Calculations on CoPt4Be3 [I4/mmm] with r²SCAN yield a net magnetization of 0.00 μ_B/atom.
Calculations on Be11CN6 [R3] with r²SCAN yield an average volume per atom of 6.8 Å³ per atom.
Calculations on molybdenum diphosphide [Pnnm] with r2SCAN+rVV10 yield a calculated E_gap of 0.13 eV. As measured, MoP2 (orthorhombic Cmc21) has a band gap of 0 eV (metallic, no gap).
Calculations on ZnNiO2 [R-3m] with r2SCAN+U yield a compression modulus of 202 GPa.
Calculations on RhSiSe3Cl [R-3] with r2SCAN+rVV10 yield an average volume per atom of 24.4 Å³ per atom.
Calculations on CsTiO2 [I-42d] with r2SCAN+U yield a net magnetization of 0.00 μ_B/atom.
With r2SCAN+rVV10, we obtain for Ag3SbO3 [P-31m] a net magnetization of 0.00 μ_B/atom.
With r²SCAN, we obtain for ordered MnSb0.5As0.5 [P-6m2] a theoretical density of 6.49 g/cm³, an energy relative to competing phases of 38 meV/atom, a cohesive energy of 3.27 eV/atom and an electronic density of states at the Fermi level N(E_F) of 0.42 per eV per atom.
Calculations on BeGa2Te2 [P3m1] with r2SCAN+rVV10 yield a theoretical density of 5.23 g/cm³, an energy relative to competing phases of 216 meV/atom, a cohesive energy of 3.13 eV/atom and an electronic density of states at the Fermi level N(E_F) of 0.10 per eV per atom.
Calculations on BeCr2O4 [Fd-3m] with r²SCAN yield a max. atomic moment of 2.33 μ_B, a saturation magnetic polarisation J_s of 0.00 T and an energy gain of the FM state over the most stable alternative spin configuration of -165 meV per magnetic atom. When BeCr2O4 (Pnma) is measured, the ordered moment is 1.55 μB (for Cr, 4.2 K, Cr I site).
With r²SCAN, we obtain for In3WN5 [Pnma] a theoretical density of 7.87 g/cm³, an energy relative to competing phases of 64 meV/atom and a cohesive energy of 4.50 eV/atom.
Calculations on ScIn3O6 [Ibca] with r²SCAN yield an average volume per atom of 12.8 Å³ per atom.
With r²SCAN, we obtain for Hf2Mn2Fe2Si5 [Ibam] a modulus of elasticity in shear of 87 GPa and a Young's modulus of elasticity of 216 GPa.
With r²SCAN, we obtain for the (101) face of FeNi2 [Immm] a work function of 4.98 eV.
With r2SCAN+rVV10, we obtain for Sc2SnO5 [P-1] an energy relative to competing phases of 54 meV/atom and a cohesive energy of 6.39 eV/atom.
Calculations on chalcopyrite CuAlSe2 [I-42d] (light: 450, lifetime: 1, gap: HSE06, bands: semilocal) with a photovoltaic cell's simulation (drift-diffusion, with HSE06's gap and AMSET on r2SCAN's bands) yield a monochromatic cell efficiency η at 450 nm of 58.0 %, an open-circuit photovoltage under laser excitation at 450 nm of 1.85 V, a short-circuit responsivity under a 450 nm laser of 360 mA/W and a FF (laser, λ = 450 nm) of 87 %.
Calculations on CuBi2 [P-3m1] (spin polarization neglected) with optB86b-vdW yield a ΔE_f of 0.10 eV/atom.
With r2SCAN+rVV10, we obtain for Na12Mg2W3O17 [P-1] a net magnetization of 0.00 μ_B/atom.
With HSE, we obtain for In5Al7O18 [P222_1] a net magnetization of 0.00 μ_B/atom.
Calculations on Ba2SrAl2N4 [Pnn2] with r²SCAN yield an average volume per atom of 17.1 Å³ per atom.
Calculations on LaCrGa3 [Pm-3m] with SCAN yield an average volume per atom of 20.4 Å³ per atom.
Calculations on SrFe2Si2 [I4/mmm] with GGA-PBEsol yield a theoretical density of 5.21 g/cm³, an energy relative to competing phases of 90 meV/atom and an electronic density of states at the Fermi level N(E_F) of 0.70 per eV per atom.
Calculations on CaHg2O3 [C2] with r²SCAN yield a theoretical density of 8.03 g/cm³, an energy relative to competing phases of 6 meV/atom and a cohesive energy of 3.33 eV/atom.
With r2SCAN+U, we obtain for GaV2O4 [C2/c] a net magnetization of 0.00 μ_B/atom.